{"formula": "Mg4Si3GeN8", "sg": "P1", "case": "+1.2% [010] uniaxial strain", "xc": "DFT-r2SCAN", "lowest optical phonon at the zone centre (negative if imaginary) [cm⁻¹]": 195.4, "mean electronic relative permittivity": 4.214, "long-wavelength refractive index (mean over directions)": 2.053}
{"formula": "Ca2V2O7", "sg": "C2/m", "xc": "PBEsol0", "calculated smallest direct gap [eV]": 5.681, "experimental value": "Ca2V2O7 (P-1): band gap 2.67 eV (powder, UV-visible absorption edge)"}
{"formula": "Hg2Te2Se3S", "sg": "Cm", "case": "-0.75% biaxial strain parallel to (001)", "xc": "PET-OMat-S+D3(BJ) (machine-learned potential)", "volume [Å³ per atom]": 25.9}
{"formula": "SnSi3", "sg": "R-3m", "xc": "GFN1-xTB (tight binding)", "remark": "without LO-TO splitting", "highest zone-center phonon [cm⁻¹]": 469}
{"formula": "trigonal Y2O2S", "xc": "DFT (LDA)", "calculated smallest direct gap [eV]": 3.134}
{"formula": "SnSTe", "sg": "F-43m", "xc": "TM", "density of states within about 0.4 eV of the Fermi level [states/eV per atom]": 0.302}
{"formula": "Mg2RhAu4", "sg": "I4/mmm", "xc": "LDA (VWN)", "density of states within about 0.2 eV of the Fermi level [states/eV per atom]": 0.342}
{"formula": "Rb2Ba2AsSb", "sg": "P4mm", "xc": "PBEsol+D3(BJ)", "calculated band gap [eV]": 0.85}
{"formula": "ZnCdSSe", "sg": "Cm", "case": "0.5 GPa", "xc": "r2SCAN0", "calculated smallest direct gap [eV]": 3.096, "experimental value": "Cd0.5Zn0.5S0.5Se0.5 (wurtzite, P63mc): band gap 2.45 eV (film, 300 K, optical transmission)"}
{"formula": "Mg3ZnO4", "sg": "Pmmm", "xc": "DFT-HSE06", "lattice constant a [Å]": 2.988, "lattice constant b [Å]": 4.219, "lattice constant c [Å]": 5.969, "density [g/cm³]": 4.464, "mean distance to the nearest neighbour [Å]": 2.101}
{"formula": "Cu2P", "sg": "Fm-3m", "xc": "OFR2", "formation energy [eV per atom]": -0.09}
{"formula": "Pt2SSe", "sg": "P-4m2", "case": "-2% [110] uniaxial strain", "xc": "DFT-HSE06", "mean transverse strain [%]": 0.836}